First-principles data

r2SCAN+U predicts that the vanadium tungsten oxide V₂W₃O₁₄ in #13 has a G-modulus of 52 GPa and a Young's modulus of elasticity of 133 GPa.
r²SCAN predicts that TaW8 in I4/mmm has a formation energy from the elements of -0.1 eV/atom.
r2SCAN+U predicts that the copper iron oxide CuFeO₂ in #119 has a bulk modulus K of 106 GPa. Experimentally, CuFeO2 (3-layer polytype, R-3m) has a bulk modulus of 156 GPa (powder, high-pressure XRD to 10 GPa).
HSE06 predicts that Co₃IrGe₃Sb₆Te₃ in #148 has a theoretical minimum direct energy gap of 0.83 eV.
PBEsol gives the yttrium technetium silicide YTc₄Si₂ in #65 a bulk modulus K of 176 GPa.
r2SCAN+rVV10 predicts that ScOBr in Pnma has a bulk modulus K of 38 GPa.
r2SCAN, for the best-conducting or the mean polarisation predicts that MgCu₄Sn intermetallic in #216 has a photon energy for an interband contribution of 1 to the imaginary permittivity (light polarized along the best-conducting direction or polarization-averaged) of 0.61 eV.
r²SCAN gives the titanium beryllium carbide Ti₃Be₂C₄ in #166 a minimum eigenvalue of the electron-phonon resistivity tensor ρ_e-ph at room temperature of 11.02 micro-ohm cm, an electrical resistivity anisotropy ratio (max/min) of 1.52, a phonon-limited resistivity at 77 K from the Ziman formula (r2SCAN) of 0.40 micro-ohm cm, a r2SCAN relative temperature coefficient of the electron-phonon resistivity, d(ln ρ)/dT, at room temperature of 0.564 % per K, a Drude relaxation time at room temperature (r2SCAN) of 25.7 fs and a plasma energy ħω_p (r2SCAN) of 3.91 eV.
r²SCAN predicts that DyTaN₂Se in #156 (remark: 4f moments left out) has a magnetization M of 0.0 Bohr magnetons per atom.
PBEsol predicts that the potassium lithium strontium telluride K₅Li₂Sr₂Te₃ in #164 has a formation energy from the elements of -0.8 eV/atom.
r2SCAN+rVV10 gives AlSnSbTe in R3m a volume of 34 A^3/atom.
r2SCANh predicts that the cadmium gallium titanium oxide Cd₃Ga₂Ti₃O₁₂ in #1 has a formation energy from the elements of -2.4 eV/atom.
G0W0 from r2SCAN, with spin-orbit coupling where it matters, at 300 K gives BeB₂S₄ in #82 a DOS mass of holes m_dh from G0W0 quasiparticle bands of 1.41 m_0.
Boltzmann equation in r2SCAN predicts that calcium ferrite-type CaAl₂O₄ in #62 has a relative coherence contribution to the lattice thermal conductivity at room temperature (BTE, r2SCAN) of 5.42 %, a κ_L,max/κ_L,min at room temperature (r2SCAN, BTE) of 2.29, a 300 K lattice thermal conductivity (LTC) in the lowest-κ direction from r2SCAN Boltzmann transport calculations of 9.70 W/m-K, a mean relative spectral width of the phonon modes at room temperature from Boltzmann transport theory at the r²SCAN level of 1.01 % and a lattice thermal conductivity (κ_xx + κ_yy + κ_zz)/3 at room temperature (r2SCAN, BTE) of 14.17 W/m-K.
r2SCAN+U predicts that FeB2O4 in I-42d has a bulk modulus K of 178 GPa.
r2SCAN+rVV10 predicts that BaMn2OTe2 in Imm2 has a G-modulus of 22 GPa and a Young's modulus of elasticity of 56 GPa.
rev-vdW-DF2 gives CH in R-3m a volume of 6 A^3/atom.
r²SCAN gives the hafnium zirconium nitride HfZrN₂ in #194 a G-modulus of 175 GPa and a Young's modulus of elasticity of 431 GPa.
Meep, on r2SCAN with the gap of HSE06 gives the strontium calcium palladium oxide SrCa₆Pd₃O₁₂ in #13 a polarization extinction ratio (PER) of the wire grid at 193 nm of 46.8 dB.
r²SCAN predicts that PtSi2P2 in C2/c has a formation energy from the elements of -0.4 eV/atom.
r²SCAN gives AlBS₃ in #9 a mass per unit volume of 2.43 g/cc, an energy relative to competing phases of 105 meV per atom and an atomization energy per atom of 4.50 eV/atom.
r2SCAN+rVV10 gives a (0001) slab of InGaSiSe₂ in #156 a surface energy of 0.1 J m-2.
evGW0 from r2SCAN predicts that wurtzite MgTe in P63mc has an E_g^dir (evGW₀) of 4.24 eV. Experimentally, it has a band gap of 3.49 eV (β, wurtzite, direct).
r²SCAN predicts that the technetium germanide Tc₂Ge in #139 has a formation energy from the elements of -0.1 eV/atom.
r²SCAN gives BaLaThAu3Bi4 in Cc a mass per unit volume of 11.14 g/cc, an energy relative to competing phases of 0 meV per atom and an atomization energy per atom of 3.96 eV/atom.
r2SCANh, of the electrons alone, at long wavelengths predicts that the lead tantalum oxide PbTa₂O₆ in #166 has a birefringence of 0.118 and a refr. index of 2.254.
r2SCAN+rVV10 gives NaAg3Ti2Se6 in P1 a mass per unit volume of 5.88 g/cc, an energy relative to competing phases of 59 meV per atom and an atomization energy per atom of 3.87 eV/atom.
r²SCAN gives the nickel copper silicide NiCuSi₄ in #123 (spin-orbit: if heavy) an Allen-Dynes logarithmic average frequency ω_ln (r2SCAN, any SOC correction included) of 13.0 meV, a defect-free London length λ_L calculated with r2SCAN, including the spin-orbit correction if any of 39 nm, a clean-limit coherence length (r2SCAN, with any SOC correction) of 303 nm, a r2SCAN Fermi-surface spread of the superconducting gap Δ_k, including any spin-orbit correction of 43 % and a λ⟨ω²⟩ (r2SCAN, with any SOC correction) of 271 meV².
Boltzmann equation in PET-MAD, on a structure that the potential relaxed and DFT didn't predicts that Ba3Sc2Te6 in R-3c (temperature: 300) has an orientationally averaged κ_ph at room temperature from the BTE with MLIP force constants of 0.94 W/m-K, a lattice thermal conductivity along the most conductive direction at room temperature from the Boltzmann transport equation with a machine-learned potential of 1.26 W/m-K, a LTC in the most thermally resistive direction at room temperature from the phonon Boltzmann equation with MLIP force constants of 0.78 W/m-K, a lattice thermal conductivity anisotropy ratio κ_max/κ_min at room temperature (BTE, machine-learned potential) of 1.62, a mean lattice contribution to the thermal conductivity at room temperature with all elements monoisotopic (Boltzmann equation, machine-learnt potential) of 0.94 W/m-K and a MLIP-BTE average phonon linewidth normalized by frequency at room temperature of 2.62 %.
G0W0 from r2SCAN predicts that orthorhombic perovskite TlCaCl3 in Pnma (gap: G0W0) has a theoretical E_g^dir (G0W0, no excitonic effects) of 6.11 eV.
r²SCAN predicts that the (01-12) surface of Zn3TeO6 in R-3 has a surface energy of 1.0 J m-2.
HSE06 gives the thallium zinc telluride Tl₂ZnTe₂ in #72 a theoretical minimum direct energy gap of 1.40 eV.